Simulation summary

Compound & Space group & System & Functional & Remark & Result & measured \\
\hline
orthorhombic AlNbTi2 & Cmcm & - & r²SCAN & - & volume per atom 17 Å³ per atom & - \\
tetragonal MgO4PtZn & P4122 & temperature: 300 & r²SCAN & - & max. principal κL (300 K, BTE, r2SCAN) 32.57 W/m-K; directionally averaged lattice thermal conductivity κl at room temperature for a monoisotopic composition (Peierls–Boltzmann equation, r2SCAN) 30.68 W/m-K; four-phonon scattering rate of heat-carrying phonons normalized to their total rate at room temperature (Boltzmann equation, r2SCAN functional) 4.0 %; phonon mean free path at which the normalized cumulative κL reaches 0.5 (BTE with r2SCAN, T = 300 K) 249.9 nm; lattice thermal conductivity along the a axis at room temperature from the Boltzmann transport equation with r2SCAN 29.00 W/m-K; BTE-calculated b-direction phonon thermal conductivity κph at room temperature in r2SCAN 29.00 W/m-K & - \\
RhSbO4 & I41md & - & r²SCAN & - & volume per atom 11 Å³ per atom & - \\
inverse trirutile Cr2O6Te(100) surface & - & - & r2SCAN+U & - & γ_surf 1.7 J m⁻² & - \\
orthorhombic GeO16Pb7 & Immm & - & r²SCAN & - & magnetic moment 0.0 μB/atom & - \\
Cu2ZnSiTe2S2 & Fmm2 & - & r²SCAN & - & shear modulus 31 GPa; E-modulus 80 GPa & - \\
rhombohedral S3TeZn4 & R3m & - & r²SCAN & - & ρ_calc 4.65 g/cm^3; energy relative to competing phases 64 meV per atom; crystal binding energy relative to isolated atoms 2.94 eV per atom & - \\
NbMn2Ni9 & P4/mmm & - & phonons alone in PBEsol, with the spins held in order, at 300 K & - & ρph(300 K) 26.56 μΩ cm; mean free path of conduction electrons at room temperature limited by lattice vibrations alone 6.3 nm & - \\
rhombohedral Al4C6Hf3 & R-3m & - & linear response in r2SCAN & - & electron-phonon coupling constant λ 0.22 & - \\
trigonal Bi2CaMg2 & P-3m1 & - & G0W0 with spin-orbit coupling & - & theoretical E_gap 1.0 eV & - \\
cubic Bi4Cu3La3 & I-43d & - & r²SCAN & - & volume per atom 26 Å³ per atom & - \\
Y2SiP & Cmcm & - & r²SCAN & - & volume per atom 23 Å³ per atom & - \\
B2F4 & P21/c & (10-1) surface & r2SCAN+rVV10 & - & γ_surf 0.2 J m⁻² & - \\
orthorhombic Dy2S4Zn & Pnma & - & r2SCAN+rVV10 & - & bulk elastic modulus 74 GPa & - \\
rhombohedral AlGaO3 & R-3 & - & HSE & - & theoretical minimum vertical gap between the valence and conduction bands 6.17 eV; theoretical E_gap with SO coupling 6.04 eV & AlGaO3 (alloy, R-3c): band gap = 6.45 eV (film, XPS energy-loss onset) \\
Zn2NBr & Pna21 & - & TASK & - & theoretical energy difference ΔEg between the smallest direct and fundamental band gaps in TASK 0.00 eV & - \\
chalcopyrite As2SnZn & - & temperature: 300 & Boltzmann equation in r2SCAN & - & r2SCAN direction-averaged lattice thermal conductivity κL at room temperature 17.42 W/m-K; worst-direction phonon thermal conductivity kph at room temperature (Boltzmann transport, r2SCAN) 17.07 W/m-K; anisotropy factor κ_lat(max)/κ_lat(min) at room temperature from the BTE with the r2SCAN meta-GGA 1.06; mean ratio of phonon line width to phonon frequency at room temperature (DFT-BTE, r2SCAN) 1.10 %; fraction of the phonon thermal conductivity carried by interband tunneling at room temperature (r2SCAN BTE) 1.47 % & thermal conductivity = 15 W/(m K) (chalcopyrite, 300 K) \\
rhombohedral F6LiNb & R-3 & - & r²SCAN & - & ε∞ (r2SCAN) 2.20 & - \\
monoclinic Na3S8Sn4 & P2/m & - & r2SCAN+rVV10, from the Fermi surface & - & ⟨ωp⟩ 1.58 eV & - \\
monoclinic NbO5Sb(110) surface & Cc & - & r²SCAN & perhaps lowered by a distortion & γ_surf 0.9 J m⁻² & - \\
Ti6N5 & C2/m & - & GGA-PBEsol & - & formation energy per atom -1.9 eV per atom & - \\
monoclinic IInS & P21/c & - & HSE & - & theoretical E_gap 2.9 eV & - \\
c-In2O3 & - & - & HSE & - & theoretical E_gap 2.6 eV & band gap = 2.93 eV (bixbyite) \\
orthorhombic Al2SeTe2 & Imm2 & - & phonons at Γ and the response to a field (r2SCAN+rVV10) & - & static dielectric constant εs (AMSET input) 8.9; effective POP energy 32 meV & - \\
RaMg2Sb2O8 & R-3 & - & r²SCAN & - & theoretical minimum vertical gap between the valence and conduction bands 2.92 eV & - \\
zincospiroffite (O8Te3Zn2) & - & - & r2SCANh & - & theoretical minimum vertical gap between the valence and conduction bands 4.71 eV; ρ_calc 5.58 g/cm^3; energy relative to competing phases -15 meV per atom & - \\
monoclinic I2Te2Th & C2/m & - & r2SCAN with independent particles and HSE06's gap, at long wavelengths & - & long-wavelength birefringence in the independent-particle approximation 0.658; static refractive index in the independent-particle approximation 2.66 & - \\
hexagonal CrS6Ta3 & P6322 & - & r2SCAN+rVV10 & - & formation energy per atom -1.3 eV per atom & - \\
hexagonal Rh3Sn & P63/mmc & - & r²SCAN & - & ρ_calc 11.74 g/cm^3; energy relative to competing phases 21 meV per atom; crystal binding energy relative to isolated atoms 5.16 eV per atom; total density of states (TDOS) at EF 0.79 per eV per atom & - \\
orthorhombic C2OTh3(010) surface & Immm & - & r2SCAN+rVV10 & - & E_vac − EF 2.4 eV & - \\
orthorhombic B4O7Pb & Pmn21 & - & HSE & - & theoretical E_gap 5.6 eV & - \\
tetragonal Ba4CaO15Zr5 & P4/mmm & - & r²SCAN & - & volume per atom 15 Å³ per atom & - \\